DFT results

Within optB88-vdW, rock-salt gallium(III) nitride (Fm-3m, #225) (remark: doubtful: the gap is so narrow that the bands may be crossed or inverted) is found to have a theoretical band gap of 0.1 eV. In experiments on GaN (2H, P63mc), the band gap is 3.4 eV. A sheet of GeSb2Te4 was studied in HSE06 hybrid DFT, where its theoretical band gap equals 1.1 eV. Within r2SCAN meta-GGA, Fe1 Pt1 (Pm-3m, #221) (remark: not the ground state) is found to have a volume of 14 Å³/atom. As measured, Fe1 Pt1 (P4/mmm) has a volume of 13.80 Å³/atom (diffraction). Ca1 O6 Sn2 Sr1 (P4/mmm, #123) was studied in SevenNet-l3i5 (machine-learned potential), where its elastic constant C44 equals 68.67 GPa. O6 Ru1 Sr2 Ti1 (I4/m, #87) (on the lattice of Sr2HfRuO6) was studied in r2SCAN meta-GGA, where its magnetic moment equals 0.2 μB/atom. C5 Ge2 Si6 Sn1 (R3m, #160) was studied in rev-vdW-DF2, where its lattice constant a equals 3.216 Å, its lattice constant c equals 66.98 Å, its density equals 4.090 g/cm³ and its mean distance to the nearest neighbour equals 2.030 Å. β-WB (Cmcm) (-0.75% uniaxial strain along [001]) was studied in r2SCAN meta-GGA, where its theoretical band gap equals 0.0 eV. As measured, unstrained WB (β, orthorhombic Bf CrB-type, Cmcm) has a band gap of 0 eV (metallic, no gap). ScAlO3 (scandium aluminate) (R32, #155) (-1.5% biaxial strain in the (10-10) plane) was studied in rigid-ion Morse (force field), where its energy relative to the unstrained cell equals 5.699 meV/atom and its mean in-plane stress, positive in tension equals -6.120 GPa. Within MACE-MPA-0 (machine-learned potential), InAlO3 (Imma) is found to have a formation energy of -2.4 eV/atom. rutile stannic oxide was studied in MACE-MPA-0 (machine-learned potential) (remark: without LO-TO splitting), where its highest zone-center phonon equals 706 cm-1. As measured, it has a highest zone-centre phonon of 781 cm⁻¹ (Raman). Pt1 Se1 Te1 (P3m1, #156) was studied in DFT (PBEsol), where its density of states within about 0.2 eV of the Fermi level equals 0.335 states/eV per atom. Within DFT (PBEsol), Ga (gallium) (Cmce, #64) (-1% uniaxial strain along [010]) (remark: without LO-TO splitting) is found to have a highest zone-center phonon of 239 cm-1. Experimentally, unstrained Ga (Cmce) has a highest zone-centre phonon of 246 cm⁻¹ (Raman scattering). Ga1 In1 N3 Sc1 (Imm2, #44) was studied in DFT (PBE), where its volume equals 12 Å³/atom. Mo1 O6 Ta3 (R3, #146) was studied in r2SCAN meta-GGA, where its density of states within about 0.2 eV of the Fermi level equals 0.541 states/eV per atom. Within PET-OMat-S (machine-learned potential), C5 Si1 (P3m1, #156) (+1.5% biaxial strain in the (0001) plane) is found to have a volume of 7 Å³/atom. BaSrTi2O6 (BST50) (Amm2, #38) (-1.2% biaxial strain in the (001) plane) was studied in DFT (PBEsol), where its theoretical smallest direct gap equals 2.296 eV. In the lab, BaSrTi2O6 (alloy, Pm-3m) shows a smallest direct gap of 3.96 eV (film, optical transmittance). rock-salt sodium iodide was studied in r2SCAN meta-GGA, where its volume equals 33 Å³/atom. Measurements on NaI (Fm-3m) find a volume of 33.90 Å³/atom (diffraction). Al1 N4 Sc3 (I4/mmm, #139) (+1% biaxial strain in the (001) plane) was studied in r2SCAN meta-GGA, where its volume equals 11 Å³/atom. Hf3 Nb1 O8 (P2/m, #10) (+3% uniaxial strain along [010]) was studied in MACE-MPA-0 (machine-learned potential), where its energy relative to the unstrained cell equals 9.139 meV/atom and its uniaxial stress, positive in tension equals 7.748 GPa. Within DFT (PBEsol), MnBi (P63/mmc) (+2.4% biaxial strain in the (0001) plane) is found to have a volume of 22 Å³/atom. In experiments on unstrained MnBi (P63/mmc), the volume is 24.50 Å³/atom (diffraction). Within HSE06@PBE, monoclinic zirconium dioxide (+2.25% biaxial strain in the (001) plane) is found to have a theoretical smallest direct gap of 5.521 eV. Measurements on unstrained ZrO2 (monoclinic, P21/c) find a smallest direct gap of 5.3 eV (electron energy loss spectroscopy). C1 Ge3 (C2/m, #12) was studied in r2SCAN meta-GGA, where its density of states within about 0.2 eV of the Fermi level equals 0.298 states/eV per atom. Co1 Lu2 O6 Zr1 (Fm-3m, #225) was studied in BLYP, where its density of states within about 0.2 eV of the Fermi level equals 0.330 states/eV per atom, its spin polarisation near the Fermi level equals 71.40 % and its largest spin moment on one atom equals 0.642 μB. Within DFT (PBEsol), C1 Ge1 Sn2 (P-4m2, #115) (-2% biaxial strain in the (001) plane) is found to have a volume of 21 Å³/atom.